## W₂GaC [P6₃/mmc, no. 194]
revTPSS results
DOS near EF (about ±0.2 eV): 0.542 states/eV per atom

## Ca₃Y₂LuRh₆ [Cmmm, no. 65]
DFT-r2SCAN results
Lu–neighbour distance averaged over the 8 closest atoms: 2.865 angstrom

## AlB₂N₃ [P3m1, no. 156], P = 2.5 GPa
DFT-r2SCAN results
remark: doubtful: two programs disagree under PBEsol
κL along the c axis at 300 K: 92.32 W/m·K

## Hf4AgC2S [P-6m2]
DFT-PBEsol results
ρ: 11.84 g/cm³
average distance from each atom to its closest neighbor: 2.398 angstrom
a: 3.285 angstrom
c: 13.18 angstrom
⟨d⟩ from the Ag site to its 12 NNs: 3.143 angstrom

## NaAgZnSnS₄ [I4̄, no. 82]
vdW-DF3-opt2 results
average volume per atom: 23.7 A^3/atom

## MgHg₂Pb₂S₅ [Imm2, no. 44]
PBEsol+D3(BJ) results
average volume per atom: 27.8 A^3/atom

## BC8 silicon, (001) in-plane biaxial strain of -3%
DFT-r2SCAN results
ρ: 2.668 g/cm³
average distance from each atom to its closest neighbor: 2.311 angstrom
minimum distance from Si to its nearest neighbors: 2.311 angstrom
maximum first-shell Si–neighbour separation r_max: 2.368 angstrom
out-of-plane strain normal to (001): 1.348 %
experiment: Si (Si-III (gamma), cubic, Ia-3): density 2.559 g/cm³ (metastable, after pressure release)

## CuAg₂SnSe₄ [I4̄, no. 82]
PET-OMat-S (machine-learned potential) results
enthalpy of formation: -0.23 eV/atom

## Sr₂ZnO₂Br₂ [C2/m, no. 12], (100) in-plane biaxial strain of +1%
B3LYP+SOC results
theoretical lowest direct bandgap: 5.416 eV

## Ti2WC2 [R3m]
optB88-vdW results
average volume per atom: 11.7 A^3/atom

## molybdenum phosphide [Cmcm, no. 63], cell parameters taken from CrP
DFT-r2SCAN results
remark: without LO-TO splitting
ω_max(Γ): 605 cm^-1
experiment: unstrained MoP (P-6m2): highest zone-centre phonon 409 cm⁻¹ (single crystal, Raman at room temperature)

## H₂HgF₄ [C2/m, no. 12]
DFT-r2SCAN results
remark: doubtful
hole effective mass (harmonic mean over directions): 3.743 m_e

## TaNb5C6 [P-6]
rSCAN results
remark: doubtful: it includes the strain energy of another functional's geometry
TaC–NbC mixing energy (P6̄2m endmembers as reference): -10.21 meV per atom

## thiophosphoryl trifluoride [Pmn2₁, no. 31]
optPBE-vdW results
incompressibility: 10 GPa

## anatase TiO2 [I41/amd], +1% uniaxial strain along [110]
PET-MAD-S 1.6 (machine-learned potential) results
average κL at 300 K: 7.961 W/m·K
κL perpendicular to c at 300 K: 9.631 W/m·K
κL along the c axis at 300 K: 4.621 W/m·K
directionally averaged lattice thermal conductivity at 300 K without isotope scattering: 7.982 W/m·K
experiment: TiO2 (I41/amd): thermal conductivity 13.9 W/(m K) (film, 345 nm, in the basal plane, 295 K, beam-offset time-domain thermoreflectance), thermal conductivity 4.3 W/(m K) (film, 345 nm, along c, 295 K, time-domain thermoreflectance); TiO2 (anatase, I41/amd): thermal conductivity 5.7 W/(m K) (300 nm polycrystalline sputtered film, through-thickness, electrical conductivity below 3 S/m, pulsed light heating thermoreflectance)

## K₂AgIrCl₆ [P3̄m1, no. 164]
DFT-PBEsol results
theoretical energy band gap: 1.75 eV

## Pd₂Cd₅Au [Cmmm, no. 65]
DFT-r2SCAN results
enthalpy of formation: -0.28 eV/atom

## Ta₂Nb₅ [R3̄m, no. 166]
DFT (LDA) results
DOS near EF (about ±0.2 eV): 1.420 states/eV per atom

## In₄GeSb₂Se [I4̄2m, no. 121]
PET-MAD-S 1.6+D3(BJ) (machine-learned potential) results
average volume per atom: 31.7 A^3/atom

## Ga₄AlAsBi₄ [R3m, no. 160], cell parameters taken from Ga₄AlAsSb₄
DFT-r2SCAN results
average distance from each atom to its closest neighbor: 2.589 angstrom
⟨d⟩ from the Bi site to its 4 NNs: 2.651 angstrom

## KRb₃H₄Po₄ [Imm2, no. 44]
DFT-HSE06 results
enthalpy of formation: -0.56 eV/atom

## SrLaZnNbO₆ [P1, no. 1], cell parameters taken from BaLaZnNbO₆
RS-DDH results
theoretical lowest direct bandgap: 5.434 eV

## AlPS4 [I-4], +1.5% biaxial strain in the (001) plane
DFT-HSE06 results
theoretical lowest direct bandgap: 3.811 eV

## Pt3Ag2Cu [P-3m1], -2% uniaxial strain along [11-20]
PET-MAD-S 1.6 (machine-learned potential) results
frequency of the lowest Γ-point optical mode (negative values denote imaginary frequencies): 28.00 cm^-1

## PtTeCl₂ [P2₁/m, no. 11]
r2SCAN+rVV10 results
theoretical lowest direct bandgap: 1.912 eV

## VNiIrPt [Pmmm, no. 47]
MACE-MPA-0 (machine-learned potential) results
average volume per atom: 13.5 A^3/atom

## Al₃As₃Si₃Se₂S [P31m, no. 157]
PET-OMat-S+D3(BJ) (machine-learned potential) results
modulus of rigidity (Hill average): 21.98 GPa
VRH Young's modulus: 53.62 GPa
highest Γ-point phonon frequency of the simulation cell: 497.8 cm^-1
AlAsSiS–AlAsSiSe mixing energy (P3m1 endmembers as reference): -1.813 meV per atom
VRH Poisson's ratio: 0.220

## K₂CoO₂F [P3̄m1, no. 164]
DFT-HSE06 results
frequency of the lowest Γ-point optical mode (negative values denote imaginary frequencies): 108.4 cm^-1

## Ti3Ru [Immm]
DFT-HSE06 results
vt (polycrystal): 3.761 km/s
θD^el: 498.3 K

## barium hexafluorotitanate [Fm3̄m, no. 225]
PET-MAD-S 1.6 (machine-learned potential) results
average volume per atom: 22.5 A^3/atom

## Mo₃Rh [P6₃/mmc, no. 194]
r2SCAN+SOC results
average volume per atom: 15.2 A^3/atom

## Fr₂Rb₆Te₃Se [Fmm2, no. 42]
DFT-PBEsol results
orientationally averaged electronic relative permittivity εr,∞: 3.655
static refractive index n(0) averaged over directions: 1.912